Q: What does DD-RSH-CAM with spin-orbit coupling give for CsInTe2 in C2/c (on the r2SCAN+rVV10 structure)?
A: The calculated minimum vertical gap between the valence and conduction bands is 2.67 eV.

Experimentally, PbMoO4 (I41/a) has a shear modulus of 24.5 GPa (wulfenite, single crystal, 298 K, isotropic average), a Young's modulus of 66 GPa, a Poisson's ratio of 0.35, a C11 of 109.2 GPa (experiment of Coquin 1971), a C12 of 63 GPa (wulfenite, single crystal, 298 K) and a C13 of 50.7 GPa (experiment of Gabrielyan 1975).
Task: estimate the PBE+D3 result for wulfenite (lead molybdate) (remark: D3 may have made this false).
Answer: shear modulus of a randomly oriented polycrystal 24.9 GPa, aggregate Young's modulus 66.3 GPa, Poisson coefficient ν in the isotropic approximation 0.330, elastic stiffness c11 101 GPa, elastic stiffness c12 60.1 GPa and elastic stiffness c13 45.7 GPa

Experiment gives CdO (Fm-3m) an optical gap of 2.5 eV.
Q: What does HSEsol give for rock salt cadmium oxide?
A: The calculated energy band gap is 0.88 eV.

When MgI2 (P-3m1) is measured, the volume is 34.18 Å³/atom (150 K, diffraction).
Q: What does revPBE+D3 give for CdI2-type magnesium iodide?
A: The V/N is 32.8 Å³ per atom.

In experiments on NaNO2 (Imm2), the highest zone-centre phonon is 1320 cm⁻¹ (ferroelectric, 298 K, A1 internal mode nu1, only TO modes listed).
Q: What does PET-OMat, harmonic, on a structure that the potential relaxed and DFT didn't give for NaNO2 in Imm2 (remark: without LO-TO splitting)?
A: The highest Γ-point phonon frequency is 1310 cm^-1.

Experiment gives HfO2 (P21/c) a formation enthalpy of -1113 kJ/mol (monoclinic, 298 K).
Q: What does optB86b-vdW give for monoclinic hafnia?
A: The formation enthalpy is -3.70 eV/atom.

Task: estimate the r2SCAN+rVV10 result for orthorhombic ytterbium(II) chloride in Pbca.
Answer: E_coh 4.32 eV/atom

As measured, LaAl2 (Fd-3m) has a C11 of 144 GPa.
Task: estimate the revPBE result for C15 lanthanum dialuminide.
Answer: shear modulus of a randomly oriented polycrystal 45.1 GPa, aggregate Young's modulus 110 GPa, Poisson coefficient ν in the isotropic approximation 0.216, elastic stiffness c11 134 GPa, elastic stiffness c12 29.5 GPa and elastic stiffness c13 29.5 GPa

Task: estimate the vdW-DF3-opt2 result for hexagonal BaV6O11 in P6_3/mmc.
Answer: magnetic moment per atom 0.07 μB per atom

In the lab, NaBrO3 (P213) shows a C44 of 15 GPa (cubic, single crystal, 298 K).
Task: estimate the r2SCAN+D3 result for cubic sodium bromate in P2_13.
Answer: elastic stiffness c33 68.6 GPa, elastic stiffness c44 17.5 GPa and elastic stiffness c66 17.5 GPa

Task: estimate the revPBE result for hedenbergite (CaFeSi2O6).
Answer: high-frequency dielectric constant 3.82

As measured, CrCl3 (P3212) has a volume of 22.60 Å³/atom (diffraction).
Task: estimate the r2SCAN+rVV10 result for monoclinic chromium(III) chloride.
Answer: V/N 22.2 Å³ per atom